Calculated properties

Si (silicon) (C2/m) | DFT-PBEsol | mean atomic volume: 21 Å3/atom [experiment: Si (Fd-3m): volume 20.02 Å³/atom (300 K, diffraction)]
Cd2SSe (P3m1) | Stillinger-Weber (force field) | mean atomic volume: 26 Å3/atom
cubic perovskite calcium titanate | DFT-PBE | mean atomic volume: 12 Å3/atom [experiment: CaTiO3 (Pnma): volume 11.17 Å³/atom (298 K, diffraction)]
NaLiH2 (P4/mmm) | DFT-r2SCAN | mean atomic volume: 11 Å3/atom
Cd3ZnTe2Se2 (Cmm2) | DFT-PBE | mean atomic volume: 31 Å3/atom
ScInAlN3 (P3m1) | SevenNet-0 (machine-learned potential) | mean atomic volume: 11 Å3/atom
Mg3STe2 (Immm) | PET-MAD-S 1.6 (machine-learned potential) | mean atomic volume: 23 Å3/atom
Ba3Cd2Sb4 (C2/m) | RPBE | mean atomic volume: 37 Å3/atom [experiment: volume 34.31 Å³/atom (120 K, diffraction)]
Si5GeN8 (R-3m) | PET-MAD-S 1.6 (machine-learned potential) | mean atomic volume: 9 Å3/atom
CsRbZn2Br6 (P-6m2) | DFT-PBEsol | mean atomic volume: 30 Å3/atom
WSnSe4 (Imma) | DFT-PBEsol | mean atomic volume: 25 Å3/atom
BaMg2PbSb (Pmm2) | PET-OMat-S (machine-learned potential) | mean atomic volume: 31 Å3/atom
PdTe2 (palladium ditelluride) (Pa-3) | DFT-PBE | mean atomic volume: 25 Å3/atom [experiment: PdTe2 (P-3m1): volume 23.90 Å³/atom (113 K, diffraction)]
Si4Ge3C (P-43m) | SCAN | mean atomic volume: 18 Å3/atom
Pb4SnS3Te2 (I4mm) | DFT-PBE | mean atomic volume: 30 Å3/atom
Ti2AsPCl2 (Pm) | PBE+D3(BJ) | mean atomic volume: 20 Å3/atom
rutile tin dioxide (P42/mnm) | rigid-ion Morse (force field) | mean atomic volume: 12 Å3/atom [experiment: volume 11.92 Å³/atom (diffraction)]
Ta5NbHgSn (Pmm2) | DFT-PBE | mean atomic volume: 19 Å3/atom
HfWN2 (P-6m2) | DFT-PBE | mean atomic volume: 11 Å3/atom
KNaAl2Te4 (I422) | rev-vdW-DF2 | mean atomic volume: 30 Å3/atom
VCoSi (F-43m) | DFT-PBE | mean atomic volume: 13 Å3/atom [experiment: VCoSi (Pnma): volume 12.23 Å³/atom (293 K, diffraction)]
MgCdS2 (Cm) | PET-OMAD-S (machine-learned potential) | mean atomic volume: 24 Å3/atom
D022 NbGa3 | PET-OMAD-S (machine-learned potential) | mean atomic volume: 15 Å3/atom [experiment: volume 15.65 Å³/atom (293 K, diffraction)]
TiSi2O6 (C2) | revPBE | mean atomic volume: 16 Å3/atom
zinc blende aluminum arsenide (F-43m) | PBE+D3 | mean atomic volume: 23 Å3/atom [experiment: volume 22.67 Å³/atom (diffraction)]
PtGe2 (Pnnm) | PET-OMAD-S (machine-learned potential) | mean atomic volume: 17 Å3/atom [experiment: volume 17.39 Å³/atom (diffraction)]
Ni2GeSi (Pmm2) | DFT-PBEsol | mean atomic volume: 12 Å3/atom
delafossite copper gallium oxide (R-3m) | CHGNet 0.3.0 (machine-learned potential) | mean atomic volume: 11 Å3/atom [experiment: volume 11.32 Å³/atom (diffraction)]
Co3Ag (Pm-3m) | MACE-MPA-0 (machine-learned potential) | mean atomic volume: 13 Å3/atom
NbMo2WSe8 (Pmm2) | DFT (LDA) | mean atomic volume: 20 Å3/atom
NbVC (P3m1) | SevenNet-l3i5 (machine-learned potential) | mean atomic volume: 13 Å3/atom
TiO2 (Pnma) | DFT-PBE | mean atomic volume: 17 Å3/atom [experiment: TiO2 (P42/mnm): volume 10.41 Å³/atom (diffraction)]